Simulation summary

At the HSE06@PBE level, a 2D slab of monoclinic S1 Se1 W1 (space group Cm, No. 8) (2 layers) shows a calculated electronic band gap of 1.8 eV. Experiment gives S1 Se1 W1 (P3m1) an optical gap of 1.84 eV (film, 1 layer, photoluminescence band centre).
According to GGA-PBEsol, triclinic ruthenium tetraphosphide has a calculated electronic band gap of 1.1 eV. Experimentally, it has a band gap of 0.64 eV (h, triclinic, powder, 400 to 550 K, thermal gap, twice the resistivity activation energy, resistivity vs temperature).